Simulation summary

Calculations on a (11-20) slab of hexagonal Co1 Ir1 Nb1 in P63/mmc (8.4 Å film) with r2SCAN yield a calculated band gap of 0.00 eV.
Calculations on BaCu2P4 in I4/mmm with SOGGA yield a calculated band gap of 0.00 eV.
Calculations on a (010)-oriented film of Bi1 S2 Sc1 (about 7 Å thick ({11-20} on the underlying hexagonal axes), with Lu for the outermost Sc) with r2SCAN yield a calculated band gap of 0.15 eV.
With HSE06, we obtain for a (110)-oriented film of Nb8 Pt1 (about 14 Å thick) a calculated band gap of 0.00 eV.
With HSE06, we obtain for tetragonal Ag1 Br4 Cs5 in I4/mmm a calculated band gap of 1.99 eV.
Calculations on a (11-20) slab of hexagonal Mg1 Ti5 in P-6m2 (4.4 Å film) with r²SCAN+rVV10 yield a calculated band gap of 0.00 eV.
Calculations on monoclinic Au8 Cu2 Mn1 in C2/m with BEEF-vdW yield a calculated band gap of 0.00 eV.
With r2SCAN, we obtain for a (11-20) slab of trigonal Cd1 Cl6 Ir1 Rb1 in P312 (9.8 Å film) a calculated band gap of 1.28 eV.
When In2 O4 Sr1 (orthorhombic, Pnma) is measured, the band gap is 3.67 eV (powder, diffuse reflectance). With evGW0@PBEsol, we obtain for monoclinic In2 O4 Sr1 in P21/m a calculated band gap of 3.56 eV.
With r²SCAN+rVV10, we obtain for the (110) surface of Pb3Sn2S3Se2 in I4mm (11.8 Å film) a calculated band gap of 1.36 eV.
As measured, UAs (Fm-3m) has a band gap of 0 eV (a metal, no gap). Calculations on rock-salt UAs with HSE06 yield a calculated band gap of 0.00 eV.
Calculations on a (11-20) slab of rhombohedral Bi1 Mg1 O3 in R-3 (8.4 Å film) with HSE06 yield a calculated band gap of 2.15 eV.
Calculations on monoclinic Al2 H2 O10 Se1 Te1 in C2 with LDA yield a calculated band gap of 2.05 eV.
With HISS, we obtain for orthorhombic In3 Ru1 in Pnma a calculated band gap of 0.00 eV.
Calculations on a (110) slab of cubic In1 Ni1 Pd1 Zn1 in F-43m (6.5 Å film) with HSE06 yield a calculated band gap of 0.00 eV.
With r²SCANh, we obtain for orthorhombic Ga2 In3 N6 Sc1 in Pmm2 a calculated band gap of 1.72 eV.